Simulation summary

compound, space group, case, method, remark, result, experimental value
AlB4N3As2, Cm, -, DFT (PBEsol), -, average DOS within approximately ±0.2 eV of the Fermi level 0.208 states/eV per atom, -
cadmium manganese selenide (CdMn3Se4), P3m1, "(0001) plane strained biaxially by +2.4%, remaining dimensions unchanged", PBE0, -, largest local magnetic moment (spin contribution) 4.557 Bohr magnetons, -
Mg2CrSO8, Amm2, -, DFT (PBEsol), -, calculated direct band gap 2.557 eV, -
ordered W0.75Mo0.25O3, P4/mmm, -, DFT (PBEsol), -, average volume per atom 13.8 Å³/atom, -
cubic BaTiO3, -, (110) in-plane biaxial strain of -1.5%, DFT (PBEsol), -, calculated direct band gap 1.724 eV, "unstrained BaTiO3 (Pm-3m): band gap 3.41 eV (thermal gap from high-temperature equilibrium conductivity (above 600 C), conductivity minimum vs PO2)"
Zn3HgS2Se2, Cm, -, DFT (PBE), -, calculated bandgap energy 0.59 eV, -
Zr2NC, R-3m, -, DFT (PBE), -, average DOS within approximately ±0.2 eV of the Fermi level 0.250 states/eV per atom; mean carrier speed at the Fermi energy 8.167 10⁵ m/s, -
ordered PbS0.125Se0.875, Pmmm, -, r2SCAN+rVV10, -, average volume per atom 28.5 Å³/atom, -
GaAl2AsSb2, Cm, -, DFT (LDA), -, average volume per atom 26.1 Å³/atom, -
AgCo2Sn, Pmm2, -, DFT (LDA), doubtful: it includes the strain energy of another functional's geometry, formation energy per atom 0.22 eV per atom, -
YAlO3, R-3c, -, DFT (r2SCAN), -, average volume per atom 10.1 Å³/atom, YAlO3 (P63/mmc): volume 12.34 Å³/atom (diffraction)
MnRuCo2Pt2Ni2, P4/mmm, -, MACE-MPA-0 (machine-learned potential), -, average volume per atom 13.1 Å³/atom, -
ordered AlP0.25As0.75, P-43m, uniaxially strained by +2% along [001], DFT (PBEsol), without LO-TO splitting, ω_max(Γ) 392 cm-1, -
tin molybdenum sulfide (SnMoS4), P-6m2, -, DFT (LDA), doubtful: the cell is unstable against strain in DFT, C11 200.2 GPa; C12 61.46 GPa; C13 15.37 GPa; C33 60.99 GPa; C44 -26.54 GPa, -
HfTa3Si2Ge2, Pm, -, DFT (r2SCAN), -, average DOS within approximately ±0.2 eV of the Fermi level 0.499 states/eV per atom, -
In3Ga2AlSb6, C222, -, DFT (r2SCAN), -, calculated bandgap energy 0.31 eV, -
GeBiSb3Te7, P3m1, +1% biaxial strain in the (0001) plane, rev-vdW-DF2, doubtful: the gap is so narrow that the bands may be crossed or inverted, calculated direct band gap 0.136 eV, -
ordered AgBr0.5I0.5, C2/m, [010]–[100] shear strain: +2.4%, GFN1-xTB (tight binding), doubtful, hole conductivity effective mass (directional harmonic mean) 0.489 m₀, -
IrPtO4, Pmmm, "-1.5% biaxial strain in the (001) plane, other dimensions held", DFT (PBE), -, average distance from each atom to its closest neighbor 1.972 angstrom; shortest Pt nearest-neighbour distance 1.968 angstrom; longest Pt bond length in the first coordination shell 2.010 angstrom, -
As4S3Se3, -, sheet, HSE06@PBE, -, calculated bandgap energy 1.50 eV, -
ordered Ge2.5Si0.5N4, Pm, (100) in-plane biaxial strain of -1%, DFT (PBEsol), doubtful, hole conductivity effective mass (directional harmonic mean) 4.154 m₀, -
PbHf2SiO8, Pm, -, PBE0, -, calculated direct band gap 3.745 eV, -
rock-salt KF, -, at 5 gigapascals, DFT (r2SCAN), -, calculated direct band gap 7.530 eV, "KF (rocksalt, Fm-3m) at ambient pressure: band gap 10.9 eV (80 K, direct, Γ15(3/2)-Γ1 interband threshold, optical absorption)"
rock-salt InN, Fm-3m, +1.5% biaxial strain in the (001) plane, DFT (LDA), -, strain energy Es 5.298 meV/atom; mean biaxial stress (tension positive) 4.352 GPa, -
intermetallic SrTiNi2Bi2, R3m, -, DFT (PBEsol), doubtful, average DOS within approximately ±0.2 eV of the Fermi level 0.270 states/eV per atom, -
CdI2-type HfS2, -, (0001) in-plane biaxial strain of -3.6%, PBE+D3(BJ), without LO-TO splitting, ω_max(Γ) 352 cm-1, unstrained HfS2 (P-3m1): highest zone-centre phonon 338 cm⁻¹ (Raman at room temperature)
Cd4GeSiO8, P3m1, -, SevenNet-l3i5 (machine-learned potential), -, B0 94 GPa, -
cubic LaTiO3, Pm-3m, +2.4% biaxial strain in the (001) plane, optB88-vdW, doubtful, strain energy Es 13.29 meV/atom, -
intermetallic Fe3Ni2, C2/m, (100) in-plane biaxial strain of +1.2%, CHGNet 0.3.0 (machine-learned potential), doubtful: this method may have relaxed the cell to another structure than the given one, strain energy Es 1.707 meV/atom; mean biaxial stress (tension positive) 2.079 GPa, -
potassium manganese phosphide (KMnP), P4/nmm, (001) in-plane biaxial strain of +3%, DFT (PBE), not the ground state, cell length a 3.908 angstrom; c-axis length 10.48 angstrom; mass density 2.594 g/cm³; average distance from each atom to its closest neighbor 2.637 angstrom; shortest Mn nearest-neighbour distance 2.288 angstrom; longest Mn bond length in the first coordination shell 2.288 angstrom, "unstrained KMnP (P4/nmm): a = 4.25 Å (295 K, neutron powder diffraction)"
Li3PS4, I-42m, uniaxially strained by +2% along [110], HSE06@PBE, -, calculated direct band gap 4.030 eV, -
Zr6NbGeO16, C2, -, DFT (PBE), doubtful, average DOS within approximately ±0.4 eV of the Fermi level 0.200 states/eV per atom, -